First-principles data

When TmZn (Pm-3m) is measured, the volume is 21.70 Å³/atom (diffraction). Calculations on TmZn (Pm-3m) with HSEsol yield an atomic volume of 21.1 Å³/atom.

Measurements on SbTeI (C2/m) find a volume of 34.63 Å³/atom (diffraction). With HSEsol, we obtain for SbTeI (C2/m) an atomic volume of 34.9 Å³/atom.

Experiment gives Cs2In2Te6O16 (P-1) a volume of 17.95 Å³/atom (298 K, diffraction). Calculations on Cs2In2Te6O16 (P-1) with PBE0 yield an atomic volume of 18.9 Å³/atom.

Measurements on GaMo3 (Pm-3n) find a volume of 15.05 Å³/atom (2 K, diffraction). With PET-MAD (a learned potential that was trained on r²SCAN), at its own relaxed structure and not DFT's, we obtain for A15 GaMo3 an atomic volume of 15.1 Å³/atom.